Simulation summary

We ran r2SCAN and r2SCAN+rVV10 on CaAgSb in P63mc, hexagonal and found that its high-frequency dielectric constant ε∞ is 13.7, its lattice contribution to the static dielectric constant is 6.16, its refractive index n is 3.70, its optical birefringence is 0.022, its below-bandgap Fresnel reflectance is 0.330 and its αel is 14.2 Å³ per formula unit.
We ran HSE06 on GaNbO4 in P2/c and found that its high-frequency dielectric constant ε∞ is 4.70, its refractive index n is 2.17, its optical birefringence is 0.132, its below-bandgap Fresnel reflectance is 0.136 and its αel is 8.39 Å³ per formula unit.
We ran r2SCAN on Ba2Sr3CaMg2Si4O16 in P3m1, trigonal (remark: has imaginary modes) and found that its high-frequency dielectric constant ε∞ is 3.15, its refractive index n is 1.78, its optical birefringence is 0.041, its below-bandgap Fresnel reflectance is 0.078, its αel is 36.1 Å³ per formula unit and its maximum polar-mode LO frequency ωLO is 1083 1/cm.
We ran r2SCAN and HSE06 on MgRhF6 in P312, trigonal and found that its high-frequency dielectric constant ε∞ is 2.63, its lattice contribution to the static dielectric constant is 2.90, its refractive index n is 1.62, its optical birefringence is 0.022, its below-bandgap Fresnel reflectance is 0.056 and its αel is 7.80 Å³ per formula unit.
When Sr2InTaO6 in I4/m is calculated with HSE06, the high-frequency dielectric constant ε∞ is 3.92, the refractive index n is 1.98, the optical birefringence is 0.021, the below-bandgap Fresnel reflectance is 0.108 and the αel is 15.8 Å³ per formula unit.
When α-MnO2 is calculated with r2SCAN+U and HSE06, the high-frequency dielectric constant ε∞ is 6.24, the lattice contribution to the static dielectric constant is 6.37, the refractive index n is 2.50, the optical birefringence is 0.359, the below-bandgap Fresnel reflectance is 0.183 and the αel is 5.13 Å³ per formula unit. In experiments on MnO2 (phase not stated), the refractive index is 2.25 (at 589 nm).
We ran HSE06 on KFeCl4 in Pnna, orthorhombic and found that its high-frequency dielectric constant ε∞ is 2.75, its refractive index n is 1.66, its optical birefringence is 0.036, its below-bandgap Fresnel reflectance is 0.061 and its αel is 14.7 Å³ per formula unit.
We ran HSE06 on PbICl in Pnma, orthorhombic and found that its high-frequency dielectric constant ε∞ is 6.41, its refractive index n is 2.53, its optical birefringence is 0.121, its below-bandgap Fresnel reflectance is 0.188 and its αel is 13.9 Å³ per formula unit.
When Cu2InAlSe4 in I-42m, tetragonal is calculated with r2SCAN, the high-frequency dielectric constant ε∞ is 8.74, the lattice contribution to the static dielectric constant is 2.54, the refractive index n is 2.96, the optical birefringence is 0.030, the below-bandgap Fresnel reflectance is 0.244 and the αel is 31.7 Å³ per formula unit.
We ran HSE06 on K3Tm(PO4)2 in P21/m, monoclinic and found that its high-frequency dielectric constant ε∞ is 2.62, its refractive index n is 1.62, its optical birefringence is 0.038, its below-bandgap Fresnel reflectance is 0.056 and its αel is 16.0 Å³ per formula unit.
We ran HSE06 on In2WO4 in P-3m1, trigonal and found that its high-frequency dielectric constant ε∞ is 4.73, its refractive index n is 2.18, its optical birefringence is 0.103, its below-bandgap Fresnel reflectance is 0.137 and its αel is 17.9 Å³ per formula unit.
We ran r2SCAN and HSE06 on monoclinic CuF2 and found that its high-frequency dielectric constant ε∞ is 2.51, its lattice contribution to the static dielectric constant is 2.87, its refractive index n is 1.58, its optical birefringence is 0.097, its below-bandgap Fresnel reflectance is 0.051 and its αel is 2.75 Å³ per formula unit.
We ran HSE06 on Y3ONS2 in C2/m, monoclinic and found that its high-frequency dielectric constant ε∞ is 5.21, its refractive index n is 2.28, its optical birefringence is 0.053, its below-bandgap Fresnel reflectance is 0.153 and its αel is 18.9 Å³ per formula unit.
When Al2Si4O10(O2) in P-1, triclinic is calculated with r2SCAN and r2SCAN+rVV10, the high-frequency dielectric constant ε∞ is 2.41, the lattice contribution to the static dielectric constant is 2.27, the refractive index n is 1.55, the optical birefringence is 0.016, the below-bandgap Fresnel reflectance is 0.047 and the αel is 16.4 Å³ per formula unit.
We ran r2SCAN and r2SCAN+rVV10 on RbYbI3 in Pnma, orthorhombic and found that its high-frequency dielectric constant ε∞ is 3.84, its lattice contribution to the static dielectric constant is 2.79, its refractive index n is 1.96, its optical birefringence is 0.112, its below-bandgap Fresnel reflectance is 0.105 and its αel is 23.4 Å³ per formula unit.
We ran r2SCAN on rock-salt ScN in Fm-3m and found that its high-frequency dielectric constant ε∞ is 10.2, its lattice contribution to the static dielectric constant is 39.7, its refractive index n is 3.20, its optical birefringence is 0.000, its below-bandgap Fresnel reflectance is 0.274 and its αel is 4.10 Å³ per formula unit. In the lab, it shows a refractive index of 2.46. In the lab, ScN (Fm-3m) shows an electronic permittivity of 8.3 (film, spectroscopic ellipsometry).
We ran r2SCAN on Ca3Zr2O7 in Cmcm, orthorhombic (remark: has imaginary modes) and found that its high-frequency dielectric constant ε∞ is 3.99, its refractive index n is 2.00, its optical birefringence is 0.031, its below-bandgap Fresnel reflectance is 0.111, its αel is 19.5 Å³ per formula unit and its maximum polar-mode LO frequency ωLO is 787 1/cm.
When CaGeSiO5 in C2/c, monoclinic is calculated with HSE06, the high-frequency dielectric constant ε∞ is 3.16, the refractive index n is 1.78, the optical birefringence is 0.042, the below-bandgap Fresnel reflectance is 0.078 and the αel is 8.65 Å³ per formula unit.
We ran HSE06 on LaB3O6 in P21/c, monoclinic and found that its high-frequency dielectric constant ε∞ is 3.37, its refractive index n is 1.84, its optical birefringence is 0.039, its below-bandgap Fresnel reflectance is 0.087 and its αel is 9.58 Å³ per formula unit. In the lab, LaB3O6 (monoclinic, C2/c) shows a refractive index of 1.769 (single crystal, at 589 nm, middle principal value).
We ran HSE06 on alpha-P3N5 in C2/c, monoclinic and found that its high-frequency dielectric constant ε∞ is 3.66, its refractive index n is 1.91, its optical birefringence is 0.117, its below-bandgap Fresnel reflectance is 0.098 and its αel is 11.1 Å³ per formula unit.
When Sm3GaO6 in Cmc21, orthorhombic is calculated with HSE06, the high-frequency dielectric constant ε∞ is 3.76, the refractive index n is 1.94, the optical birefringence is 0.031, the below-bandgap Fresnel reflectance is 0.102 and the αel is 16.3 Å³ per formula unit.
We ran r2SCAN+U and HSE06 on AlWO4 in P21/c, monoclinic and found that its high-frequency dielectric constant ε∞ is 5.59, its lattice contribution to the static dielectric constant is 21.2, its refractive index n is 2.37, its optical birefringence is 0.304, its below-bandgap Fresnel reflectance is 0.165 and its αel is 8.79 Å³ per formula unit.
We ran r2SCAN+U and HSE06 on La3VO5(OH)3 in P21/m, monoclinic and found that its high-frequency dielectric constant ε∞ is 3.66, its lattice contribution to the static dielectric constant is 12.2, its refractive index n is 1.91, its optical birefringence is 0.032, its below-bandgap Fresnel reflectance is 0.098 and its αel is 21.1 Å³ per formula unit.
When Na2H4Te2O7 in P-1, triclinic is calculated with HSE06, the high-frequency dielectric constant ε∞ is 2.84, the refractive index n is 1.69, the optical birefringence is 0.275, the below-bandgap Fresnel reflectance is 0.065 and the αel is 17.7 Å³ per formula unit.